Formula; Symmetry; Case; Method; Remark; Result; experimental value
ZrCl3; P63/mcm; -2% biaxial strain in the (11-20) plane; PBE+D3(BJ); -; average volume per atom 25.3 Å³ per atom; unstrained ZrCl3 (C2/m): volume 40.84 Å³/atom (diffraction)
rhombohedral WNiSi4; R-3m; at 2.5 gigapascals; PBEsol; -; average volume per atom 14.2 Å³ per atom; -
monoclinic In2Al4N3As3; Cm; -; r²SCAN; -; average volume per atom 17.5 Å³ per atom; -
spinel CdCr2S4; -; ferromagnetic (001) planes stacked antiferromagnetically; r²SCAN; -; "crystallographic density D_x 4.213 g cm⁻³; average nearest-neighbour interatomic distance 2.435 Å"; CdCr2S4 (spinel, Fd-3m): density 4.259 g/cm³ (theoretical density of fully dense material)
monoclinic LaScTa2O8; Cm; ε_biax = +1% in the (001) plane; PBEsol; -; "cell length a 15.10 Å; lattice parameter b 3.935 Å; length of lattice vector c 5.466 Å; crystallographic density D_x 6.910 g cm⁻³; average nearest-neighbour interatomic distance 1.986 Å; shortest La–neighbor distance in the first coordination shell 2.404 Å"; -
monoclinic SiO2; C2/c; ε_[001] = -0.8%, uniaxial; HSE06@PBE; -; calculated band gap 7.53 eV; unstrained SiO2 (α-quartz, P3121): band gap 8.9 eV
rhombohedral ordered Hg0.5Zn0.5Te; R3m; -; r²SCAN; -; average volume per atom 32.0 Å³ per atom; -
trigonal Al3P2Sb; P3m1; -; PBE0; -; calculated band gap 1.44 eV; -
trigonal ordered In0.125Ga0.875P; P3m1; ε_biax = +3% in the (0001) plane; LDA; -; calculated band gap 0.47 eV; -
trigonal BiInGa2O6; P-3m1; -; PBEsol; -; enthalpy of formation -1.66 eV/atom; -
orthorhombic TiCr2Si6; C222; -; SevenNet-l3i5 (machine-learned potential); -; enthalpy of formation -0.42 eV/atom; -
WSeTe; P-6m2; -; rev-vdW-DF2; -; "crystallographic density D_x 9.428 g cm⁻³; average nearest-neighbour interatomic distance 2.644 Å; cell length a 3.415 Å; length of lattice vector c 13.62 Å; average W-site bond length (6 nearest neighbors) 2.644 Å"; -
TaMoSe2S2; -; 2D sheet; r2SCAN+rVV10; doubtful; WF 5.77 eV; -
orthorhombic ordered Ga0.5Al0.5Sb; Pmc2_1; -; MACE-MPA-0 (machine-learned potential); without LO-TO splitting; highest phonon wavenumber at q = 0 (without LO–TO splitting) 286 cm-1; -
rhombohedral GaSc3O6; R3; -; rev-vdW-DF2; -; calculated E_g (direct) 4.355 eV; -
monoclinic RuFeS4; P2/m; -; LDA; -; average volume per atom 13.8 Å³ per atom; -